Simulation summary

1. C4H2N5O6Rb [#7]: r2SCAN+rVV10 (remark: without LO-TO splitting) ω_max(Γ) 3253 cm^-1
2. CoF2 (cobalt fluoride) [#225]: r2SCAN+U (remark: without LO-TO splitting) ω_max(Γ) 386 cm^-1
3. CaSrSi2P4 [#82]: r2SCAN (remark: without LO-TO splitting) ω_max(Γ) 499 cm^-1
4. C11b molybdenum disilicide: r2SCAN (remark: without LO-TO splitting) ω_max(Γ) 441 cm^-1 [experiment: highest zone-centre phonon 440 cm⁻¹ (Raman scattering)]
5. Ga2Fe2S5 [#164]: r2SCAN+rVV10 (remark: without LO-TO splitting) ω_max(Γ) 428 cm^-1
6. BaScF5 [Immm]: r2SCAN (remark: has imaginary modes; without LO-TO splitting) ω_max(Γ) 527 cm^-1
7. CdAs2O6 (cadmium metaarsenate) [#162]: r2SCAN (remark: without LO-TO splitting) ω_max(Γ) 753 cm^-1
8. ZnGeS3O12 [#161]: r2SCAN (remark: without LO-TO splitting) ω_max(Γ) 1352 cm^-1
9. MoTaSr2O6 [#87]: r2SCAN+U (remark: has imaginary modes; without LO-TO splitting) ω_max(Γ) 834 cm^-1
10. Mo2Gd2O7 [#88]: r2SCAN+U (remark: without LO-TO splitting) ω_max(Γ) 725 cm^-1
11. LiBaH3 (lithium barium hydride) [#221]: r2SCAN (remark: without LO-TO splitting) ω_max(Γ) 930 cm^-1
12. Ga2(SeO4)3 [R-3]: r2SCAN (remark: without LO-TO splitting) ω_max(Γ) 997 cm^-1
13. SrSeO4 (strontium selenate) [#14]: r2SCAN (remark: without LO-TO splitting) ω_max(Γ) 907 cm^-1
14. VCrIn2O6 [#146]: r2SCAN+U (remark: without LO-TO splitting) ω_max(Γ) 644 cm^-1
15. CaH4C4O6 (calcium tartrate) [#20]: r2SCAN (remark: without LO-TO splitting) ω_max(Γ) 3258 cm^-1
16. KFeCl4 (potassium tetrachloroferrate(III)) [#52]: r2SCAN+U+rVV10 (remark: without LO-TO splitting) ω_max(Γ) 394 cm^-1
17. MgAgF3 [#62]: r2SCAN (remark: without LO-TO splitting) ω_max(Γ) 499 cm^-1
18. Ba2CaIn2P4 [C2/m]: r2SCAN+rVV10 (remark: without LO-TO splitting) ω_max(Γ) 328 cm^-1
19. CoMg3O4 [#65]: r2SCAN+U (remark: without LO-TO splitting) ω_max(Γ) 585 cm^-1
20. Ba3V2Se3S4 [P63]: r2SCAN+rVV10 (remark: without LO-TO splitting) ω_max(Γ) 488 cm^-1
21. Sn2GeSi [I-42d]: r2SCAN (remark: without LO-TO splitting) ω_max(Γ) 343 cm^-1
22. cubic perovskite CoTlF3: r2SCAN+U (remark: without LO-TO splitting) ω_max(Γ) 378 cm^-1
23. USr6O8 [#225]: r2SCAN+U (remark: without LO-TO splitting) ω_max(Γ) 551 cm^-1
24. BaFeAsF [P4/nmm]: r2SCAN (remark: without LO-TO splitting) ω_max(Γ) 276 cm^-1